Simulation summary

[PBE+D3(BJ)] HfZrSe2Te2 (P2/m): formation energy = -1.1 eV/atom
[GGA-PBE] BaSrZr2O6 (Imm2): mean electron effective mass = 0.66 m_e
[HSEsol] K6MnO4 (P63mc): calculated widest gap near the Fermi level = 1.256 eV, calculated gap between filled and empty levels = 1.256 eV, largest spin moment on one atom = 3.875 μB
[GGA-PBEsol] PtNiSi2, (010) film, about 11 Å thick (on the ordered crystal's own axes), with Al for the outermost Si: work function = 4.2 eV
[GGA-PBEsol] TaNb3N4 (Cm), O substituting for N (next to 6 Nb), 1 in 12: density of states within about 0.4 eV of the Fermi level = 0.130 states/eV per atom
[PBE+rVV10L] Pb2SSe (R-3m), (11-20) surface, 4.2 Å film (remark: doubtful: it includes the strain energy of another functional's geometry): surface energy = 0.3 J/m2
[GGA-PBEsol] Ca2CuO2Br2, S substitutional on Br in a sheet, 1 in every 8 substituted: work function = 5.7 eV
[LDA] TiMo (Cmmm): density of states within about 0.2 eV of the Fermi level = 1.091 states/eV per atom, mean Fermi velocity = 4.829 10⁵ m/s
[optB88-vdW] hexagonal Ni3Sn(0001) slab, 4.3 Å thin film: work function = 4.7 eV
[LDA] alpha-V2O5 (Pmmn), N substitutional on O (1-fold site), dopant: N, 5%: calculated widest gap near the Fermi level = 0.572 eV, calculated gap between filled and empty levels = 0.081 eV; vs experiment: undoped V2O5 (orthorhombic, Pmmn): optical gap = 2.2 eV (single crystal, optical absorption edge)
[GGA-PBE] TiVC2(11-20) slab (R-3m), 4.5 Å thin film: density of states within about 0.2 eV of the Fermi level = 0.569 states/eV per atom
[GGA-PBEsol] CsCl (Pm-3m), Se substitutional on Cl, 1 in every 16 substituted (remark: doubtful: it includes the strain energy of another functional's geometry): substitution energy = 3.5 eV
[GGA-PBEsol] In3NAs2(100) slab (I-4m2), 6.1 Å thin film: surface energy = 0.6 J/m2
[PBE+D3(BJ)] WMoS2Se2 (P-3m1), Fe substitutional on W, 1 in every 6 substituted: substitution energy = 2.4 eV
[GGA-PBEsol] Si4C (I-4m2): density of states within about 0.2 eV of the Fermi level = 0.108 states/eV per atom
[GGA-PBEsol] CdMnZnTe3(010) slab (Imm2), 8.8 Å thin film: electron affinity = 4.3 eV
[LDA] pyrite-type CuS2, Mn substitutional on Cu, 1 in every 8 substituted (remark: doubtful: it includes the strain energy of another functional's geometry): substitution energy = -1.2 eV
[GGA-PBE] HfZrTi6O16 (P1): density = 4.536 g/cm³, lattice constant a = 5.673 Å, lattice constant b = 7.744 Å, lattice constant c = 7.893 Å, mean distance from Hf to its 6 nearest neighbours = 2.070 Å, mean distance from Zr to its 6 nearest neighbours = 2.080 Å
[r²SCAN] zinc-blende FeN(110) slab (F-43m), 6.0 Å thin film: electron affinity = 5.1 eV
[PBE+D3(BJ)] Ga8Se7S (Cm), sheet, 2 layers thick: calculated band gap = 1.5 eV
[GGA-PBE] InTe (Fm-3m), (001) surface, 12.6 Å film: surface energy = 0.2 J/m2
[PET-MAD-S 1.6 (machine-learned potential)] CaCd2As2 (P-3m1), (11-20) surface, 6.7 Å film: surface energy = 0.8 J/m2
[GGA-PBEsol] FeAsS(010) slab (P2_1/c), 11.2 Å thin film (remark: doubtful): electron affinity = 4.8 eV
[SCAN] Cu2SnS3(010) slab (Cc), 17.1 Å thin film: ionization energy = 5.1 eV; vs experiment: Cu2SnS3 (Cc): ionisation energy = 5.18 eV (powder, photoemission yield spectroscopy)